Simulation summary

Within MACE-MPA-0 (machine-learned potential), Sc2Ru2AsP in P-6 (remark: without LO-TO splitting) is found to have a highest zone-center phonon of 286 cm-1.
Within r2SCAN, HfSc3N4 in Pm-3m (remark: without LO-TO splitting) is found to have a highest zone-center phonon of 549 cm-1.
Ag3 Co2 Cu1 in P2/m was studied in PET-OMat-S (machine-learned potential) (remark: without LO-TO splitting), where its highest zone-center phonon equals 211 cm-1.
Nb2 Se5 in C2/m was studied in PBE (remark: without LO-TO splitting), where its highest zone-center phonon equals 298 cm-1.
Within MACE-MPA-0 (machine-learned potential), Ga2 Mg1 N2 in R-3m (remark: without LO-TO splitting) is found to have a highest zone-center phonon of 467 cm-1.
ordered Sc<sub>0.5</sub>In<sub>0.5</sub>N in R-3m (at 8 GPa) was studied in PBE (remark: without LO-TO splitting), where its highest zone-center phonon equals 595 cm-1.
Within PBEsol, Li2SnN2 in P-3m1 (+0.5% uniaxial strain along [0001]) (remark: without LO-TO splitting) is found to have a highest zone-center phonon of 573 cm-1.
Within PET-OMat-S (machine-learned potential), Au5 Pd3 in I4/mmm (remark: without LO-TO splitting) is found to have a highest zone-center phonon of 174 cm-1.
ZrSn3S8 in R-3m was studied in PET-OMat-S+D3(BJ) (machine-learned potential) (remark: without LO-TO splitting), where its highest zone-center phonon equals 323 cm-1.
Bi1 Cl6 Cs2 Li1 in P4/mmm was studied in PBEsol (remark: without LO-TO splitting), where its highest zone-center phonon equals 256 cm-1.
Within Stillinger-Weber (force field), ordered CdS<sub>0.25</sub>Se<sub>0.375</sub>Te<sub>0.375</sub> in Pm (remark: without LO-TO splitting) is found to have a highest zone-center phonon of 352 cm-1.
Within PBE+D3(BJ), BaSnF4 in P4/nmm (+2% uniaxial strain along [110]) (remark: without LO-TO splitting) is found to have a highest zone-center phonon of 442 cm-1. When BaSnF4 (P4/nmm) is measured, the highest zone-centre phonon is 467 cm⁻¹ (powder, Raman at ambient pressure).